Computed values

At the PBEsol level, the (100) surface of HfWO4 [P21] (9.8 Å film) shows a theoretical lowest direct band-gap energy E_dir of 0.444 eV.
According to LDA, HgSbS3 [P-1, no. 2] has a volume per atom of 24 Å³ per atom.
At the r2SCAN level, Bi-I shows a unit-cell parameter a of 4.535 Å, a c-axis length of 12.36 Å, a density of 9.458 g cm⁻³, a mean nearest-neighbour distance of 3.073 Å and a shortest interatomic distance d_min of 3.073 Å. In the lab, Bi (R-3m) shows a = 4.546, c = 11.862 Å (rhombohedral, 298 K, hexagonal axes) and a density of 9.8 g/cm³ (rhombohedral, 298 K).
At the PBE level, Sn4S5TeSe2 [Cm, no. 8] shows a modulus of rigidity (Hill average) of 19.90 GPa, an E_Hill of 49.85 GPa, an ω_max(Γ) of the simulation cell of 292.7 cm⁻¹, an energy of mixing ΔE_mix (reference states: Sn4S5Se3 and Sn4S5Te3, both in space group R3m) of 4.028 meV/atom, a Poisson's ratio (Voigt–Reuss–Hill average) of 0.253 and an isotropic aggregate VP of 3.553 km s⁻¹.
At the PBEsol level, In2Te5 [I4/m, no. 87] shows a unit-cell parameter a of 7.960 Å, a c-axis length of 7.271 Å, a density of 6.253 g cm⁻³, a mean nearest-neighbour distance of 2.848 Å and an average bond length from In to its 4 closest atoms of 2.821 Å.
At the r2SCAN level, GaAlAsBi [R3m, no. 160] shows a volume per atom of 27 Å³ per atom.
At the PW91 level, the (100) surface of GeO2 [P43212] (10.0 Å film) shows a conduction band minimum below the vacuum level of 5.2 eV.
According to PBEsol, CaRuO3 [I4/mcm, no. 140] has a volume per atom of 11 Å³ per atom. Experimentally, CaRuO3 (Pnma) has a volume of 11.29 Å³/atom (diffraction).
According to PBEsol, the AlGaO3 (0001) surface [R-3, no. 148] (8.8 Å thin film) has a conduction band minimum below the vacuum level of 3.0 eV.
According to r2SCAN+D3(BJ), a neutral W-site vacancy in WMoSSe3 [P3m1, no. 156] (24-atom host supercell) has an average outward displacement of the defect's nearest neighbors of -0.016 Å and a maximum host-atom displacement of 0.097 Å.
According to PBEsol, an Al substitutional on Sn in SnSi3 [R-3m, no. 166] (1/8 substitution) has a substitution energy E_sub of 0.0 eV.
At the PET-OMat-S (machine-learned potential) level, a neutral Zr-site vacancy in ZrSiO4 [I4_1/amd, no. 141] (supercell size: 36 atoms, reference: pure elements) shows an energy of formation of 17.6 eV.
According to PBEsol, NbZrO4 [P4/mmm, no. 123] has a volume per atom of 10 Å³ per atom.
At the optB86b-vdW level, Li2MgTl [Fm-3m] (remark: doubtful: it includes the strain energy of another functional's geometry) shows a ΔEf of -0.2 eV atom⁻¹.
According to revPBE, MnB2 [P6/mmm] (remark: not the ground state) has a near-Fermi-level density of states (DOS, window half-width ≈ 0.4 eV) of 0.367 states/eV per atom, a spin polarisation near the Fermi level of 4.83 % and a maximum spin magnetic moment on a single atom of 2.020 Bohr magnetons. In the lab, MnB2 (P6/mmm) shows an ordered moment of 2.6 μB (for Mn, 77 K).
According to PBE+D3(BJ), BaZrTe6 [Amm2, no. 38] has a near-Fermi-level density of states (DOS, window half-width ≈ 0.2 eV) of 0.389 states/eV per atom.
According to PBE, substitutional P in Si (1/54 substitution) has a unit-cell parameter a of 5.461 Å, a mean dopant-site bond length (CN = 4) of 2.368 Å and a relative change in volume per atom of -0.478 %.
According to PBE, an Ag substitutional on Cd in CdZnO2 [R3m, no. 160] (1/7 substitution) has a net spin magnetisation per cell of 1.073 Bohr magnetons and a maximum spin magnetic moment on a single atom of 0.267 Bohr magnetons.
At the PBE+D3(BJ) level, a 2D sheet of SnPtS2Se2 [Pm, no. 6] (1L nanosheet) shows a ΔEf of -0.3 eV atom⁻¹.
At the HSE06@PBE level, Sb2SeTe2 [R3m] shows a theoretical width of the largest electronic gap close to EF of 0.228 eV and a theoretical gap between the highest occupied and lowest unoccupied levels of 0.228 eV. Measurements on Sb2SeTe2 (alloy, R-3m) find a band gap of 0.38 eV (4.2 K, infrared transmission).
At the PBE level, ZrGeTe4 [Cmc21] shows a unit-cell parameter a of 4.033 Å, a b-axis length of 17.12 Å, a c-axis length of 11.12 Å, a density of 5.835 g cm⁻³, a mean nearest-neighbour distance of 2.767 Å and a shortest interatomic distance d_min of 2.719 Å. Measurements on it find a = 3.979, b = 15.93, c = 10.996 Å (150 K, diffraction, on the paper's own axes).
At the SevenNet-0 (machine-learned potential) level, Y3ScHfZrO10 [Cm] shows a volume per atom of 15 Å³ per atom.
According to r2SCAN, an Ag substitutional on Cu (3-fold site) in hexagonal CuS (16.7% Ag doping) has a near-Fermi-level density of states (DOS, window half-width ≈ 0.4 eV) of 0.311 states/eV per atom.
According to PBEsol, Pt3Li3ZnSn [Pmm2, no. 25] has a near-Fermi-level density of states (DOS, window half-width ≈ 0.4 eV) of 0.401 states/eV per atom.
At the PBEsol level, TiNbN2 [Pmm2, no. 25] (remark: doubtful: it includes the strain energy of another functional's geometry) shows a ΔEf of -1.5 eV atom⁻¹.
At the PBEsol level, TaWN2 [Pmm2, no. 25] shows a near-Fermi-level density of states (DOS, window half-width ≈ 0.4 eV) of 0.388 states/eV per atom.
According to PBE, Ti [Im-3m, no. 229] has a theoretical VBM–CBM gap of 0.0 eV. Measurements on it find a band gap of 0 eV (β (bcc), metallic, no gap).
At the r2SCAN level, neutral antisite W on the Nb sublattice in NbWS4 [P-6m2, no. 187] (supercell size: 24 atoms, reference: pure elements) (remark: doubtful: it includes the strain energy of another functional's geometry) shows an energy of formation of 0.5 eV.
At the r2SCAN+D3(BJ) level, the (110) surface of cubic BAs [F-43m] (5.1 Å film) (remark: doubtful: it includes the strain energy of another functional's geometry) shows a γ_surf of 1.8 J m-2.
At the MACE-MPA-0 (machine-learned potential) level, CdHg3Te4 [P-43m, no. 215] shows an energy of mixing ΔE_mix (reference states: CdTe and HgTe, both in space group F-43m) of 1.410 meV/atom.
At the r2SCAN+rVV10 level, Re3MoS5Se3 [Pm, no. 6] shows a near-Fermi-level density of states (DOS, window half-width ≈ 0.4 eV) of 0.340 states/eV per atom.
At the PET-OMAD-S (machine-learned potential) level, B2NP [R3m, no. 160] shows a volume per atom of 9 Å³ per atom.